1. CoNb5 (space group P2/m): r2SCAN meta-GGA calculated bandgap energy 0.00 eV
2. BaCuZnIn (space group R3m): r2SCAN meta-GGA volume per atom 26.2 Å³ per atom
3. In2OSc2 (space group R-3m): r2SCAN meta-GGA volume per atom 18.7 Å³ per atom
4. B2BaGeO6 (space group R-3), +1.5% axial strain along [0001] at fixed cross-section: HSE06 hybrid DFT calculated lowest direct band-gap energy E_dir 6.429 eV
5. MgO8S2Sr (space group R-3): GW (G0W0@HSE06) calculated lowest direct band-gap energy E_dir 9.826 eV
6. Sr6Ag3AlSn2 (space group C2), -1% uniaxial strain along [001]: DFT (PBEsol) DOS within ~0.4 eV of EF 0.695 states/eV per atom, total energy per atom referenced to zero strain 0.378 meV per atom, uniaxial stress (tension positive) -0.456 GPa
7. B2C2Sr (space group I4/mcm): DFT (PBEsol) volume per atom 11.6 Å³ per atom
8. TiSi2-type Ge2Ti, biaxially strained by -1% in the (100) plane: PET-OMat-S (machine-learned potential) volume per atom 16.0 Å³ per atom; vs measured: unstrained Ge2Ti (Fddd): volume = 15.97 Å³/atom (diffraction)
9. Cr3Sb8W (space group P422), (110)-plane biaxial strain: -3.6%, cell clamped out of plane: optPBE-vdW DOS within ~0.4 eV of EF 0.667 states/eV per atom, spin polarization around the Fermi energy 23.50 %, largest local magnetic moment (spin contribution) 2.699 μ_B, total energy per atom referenced to zero strain 38.03 meV per atom, average in-plane stress (tensile positive) -8.459 GPa
10. GaInO7Zn4 (space group P63/mmc), uniaxial strain ε = +2% along [1-100]: DFT (PBEsol) (remark: doubtful) ε∞ (isotropic average) 4.821, orientationally averaged refractive index in the long-wavelength limit 2.196
11. Zr2Co (space group I4/mcm): r2SCAN meta-GGA ρ 7.267 g/cm^3, average nearest-neighbour interatomic distance 2.708 Å, cell parameter a 6.296 Å, length of lattice vector c 5.566 Å, average of the 10 shortest interatomic distances from the Co site 2.723 Å; vs measured: a = 6.36, c = 5.509 Å (polycrystal, powder XRD)
12. Si4VW (space group P4/nmm): DFT-LDA DOS within ~0.4 eV of EF 0.305 states/eV per atom
13. ZnHgSeTe (space group P3m1), +1.5% biaxial strain in the (001) plane: PET-OMAD-S (machine-learned potential) lowest q = 0 optical phonon frequency ν_opt (minus sign if imaginary) 20.59 cm-1
14. TaVZr2 (space group R-3m): DFT (PBEsol) (remark: not the ground state) vt (polycrystal) 1.633 km/s, Debye temperature from elastic wave velocities 207.5 K
15. Pd4Si (space group Cmmm): PET-MAD-S 1.6 (machine-learned potential) lowest q = 0 optical phonon frequency ν_opt (minus sign if imaginary) 83.17 cm-1
16. B2 CoAl (space group Pm-3m): AM05 volume per atom 11.2 Å³ per atom
17. SrAuCuGe2 (space group I-4m2), +2.25% biaxial strain in the (001) plane: HSE12 (remark: without LO-TO splitting) ω_max(Γ) 224 cm-1
18. BiTe2Ti (space group P-6m2): DFT-LDA (remark: without LO-TO splitting) ω_max(Γ) 315 cm-1
19. LaO3Sc (space group P-6m2), lattice fixed to that of LaYO3: DFT (PBEsol) lowest q = 0 optical phonon frequency ν_opt (minus sign if imaginary) -123.7 cm-1
20. hexagonal BaBr2, uniaxial strain ε = +3% along [1-100]: PET-OMat-S+D3(BJ) (machine-learned potential) total energy per atom referenced to zero strain 2.683 meV per atom, uniaxial stress (tension positive) 0.851 GPa
21. Hf2KO6Sr (space group P4/mmm), lattice fixed to that of KSrNb2O6: OFR2 DOS within ~0.2 eV of EF 0.555 states/eV per atom
22. Y3Al2InN6 (space group C2/m): PET-MAD-S 1.6 (machine-learned potential) (remark: without LO-TO splitting) ω_max(Γ) 696 cm-1
23. PtSeSO8 (space group Cm), +0.8% biaxial strain in the (010) plane: rVV10 (remark: without LO-TO splitting) ω_max(Γ) 1249 cm-1
24. In2BiSb3Te2 (space group P1): PET-OMat-S (machine-learned potential) volume per atom 32.4 Å³ per atom
25. BiGeV (space group I4mm): DFT-LDA (remark: without LO-TO splitting) ω_max(Γ) 250 cm-1
26. Al3As2GaP2 (space group Pmm2), pressure: 3 GPa: DFT (PBEsol) (remark: without LO-TO splitting) ω_max(Γ) 452 cm-1
27. IrIn2 (space group I4/mcm): N12 E_f -0.19 eV per atom
28. CsHS (space group P21/m), lattice fixed to that of RbHS: DFT (PBEsol) (remark: without LO-TO splitting) ω_max(Γ) 2569 cm-1
29. CuLa4Mg (space group P4/mmm): r2SCAN meta-GGA (remark: doubtful) DOS within ~0.2 eV of EF 1.267 states/eV per atom
30. MoN2Ti3 (space group Imma), lattice fixed to that of HfTi3N2: MACE-MPA-0 (machine-learned potential) lowest q = 0 optical phonon frequency ν_opt (minus sign if imaginary) 62.51 cm-1
31. ordered Au4Sn0.5Si0.5 (space group P-42m): vdW-DF3-opt1 E_f 0.06 eV per atom
32. Co2Ga3Mn (space group P4/mmm), biaxially strained by -3.6% in the (110) plane: r2SCAN+rVV10 net magnetic moment μ 0.42 μB/atom